DFT results

Calculations on A15 Cr₃Pt (Pm-3n) (at 2.5 GPa) with DFT (PBEsol) yield a volume of 12 Å³ per atom. In the lab, Cr3Pt (Pm-3n) at ambient pressure shows a volume of 13.08 Å³/atom (diffraction).

With DFT (r2SCAN), we obtain for Ag₃Bi₂Ce (P-3m1) a volume of 25 Å³ per atom.

With rSCAN, we obtain for Bi₂Mg₄P₂Pb (P4/mmm) a volume of 28 Å³ per atom.

Calculations on AlAu3O6 (C2/m) (+0.5% uniaxial strain along [010]) with DFT (PBEsol) (remark: doubtful: two programs disagree under PBEsol) yield a volume of 12 Å³ per atom.

Calculations on CNb₂Sb MAX phase with hybrid DFT (HSE06) yield a volume of 16 Å³ per atom.

Calculations on silicon(IV) oxide (SiO₂) (C2) with DFT (PBEsol) yield a volume of 17 Å³ per atom. When SiO2 (P3221) is measured, the volume is 13.03 Å³/atom (diffraction).

With DFT (PBEsol), we obtain for LaSeTeTl (P-6m2) a volume of 33 Å³ per atom.

Calculations on Ruddlesden-Popper MoO₄Sr₂ (ε_[001] = -1%, uniaxial) with DFT (PBEsol) yield a volume of 14 Å³ per atom.

Calculations on CuGaMg₄ (I422) (under biaxial strain of +2.4% in the (110) plane) with DFT (PBEsol) yield a volume of 19 Å³ per atom.

Calculations on Ag₆GaZn (P4/mmm) with r2SCAN+SOC yield a volume of 17 Å³ per atom.

With PET-OMat-S (machine-learned potential), we obtain for MgN₂W (P6₃/mmc) a volume of 10 Å³ per atom.

Calculations on Al₂CoCu₆Ru₃ (Cm) (ε_[010] = +3%, uniaxial) with DFT (r2SCAN) (remark: doubtful) yield a volume of 12 Å³ per atom.

With DFT (PBEsol), we obtain for Ga₂VZn (I-4m2) (ε_[001] = +1.2%, uniaxial) a volume of 14 Å³ per atom.

With MACE-MPA-0 (machine-learned potential), we obtain for Al₂Co₄FeW (R-3m) a volume of 12 Å³ per atom.

With DFT (LDA), we obtain for BiGaSe₂Te (P3m1) (under biaxial strain of +1.6% in the (0001) plane) a volume of 26 Å³ per atom.

With r2SCAN+rVV10, we obtain for Ni₂PtSe₃Te₃ (R3) a volume of 21 Å³ per atom.

Calculations on MgZnSe2 (R3m) (+0.8% biaxial strain in the (10-10) plane) with DFT (PBEsol) yield a volume of 24 Å³ per atom.

Calculations on GeHf₂O₈Sn (I-4m2) with DFT (r2SCAN) yield a volume of 12 Å³ per atom.

With DFT (r2SCAN), we obtain for ordered Hg₀.₇₅Zn₀.₂₅S (Amm2) a volume of 24 Å³ per atom.

With PET-MAD-S 1.6 (machine-learned potential), we obtain for AgMgRbTe₂ (I-4m2) a volume of 32 Å³ per atom.

With SevenNet-0 (machine-learned potential), we obtain for B7N5P2 (R3m) (-1.5% biaxial strain in the (11-20) plane) a volume of 7 Å³ per atom.

Calculations on C₃₈H₂₂ (P2₁/c) (at 2 GPa) with r2SCAN+D3(BJ) (remark: doubtful: the cell isn't fully relaxed) yield a volume of 9 Å³ per atom. Measurements on C38H22 (P21/c) at ambient pressure find a volume of 10.64 Å³/atom (173 K, diffraction).

With hybrid DFT (HSE06), we obtain for ZrB12 (Fm-3m) (+1.2% biaxial strain in the (111) plane) a volume of 8 Å³ per atom. When unstrained ZrB12 (Fm-3m) is measured, the volume is 7.82 Å³/atom (293 K, diffraction).

With PBEsol+D3(BJ), we obtain for AgSbSr (P-6m2) a volume of 26 Å³ per atom. In experiments on AgSbSr (P63/mmc), the volume is 27.93 Å³/atom (diffraction).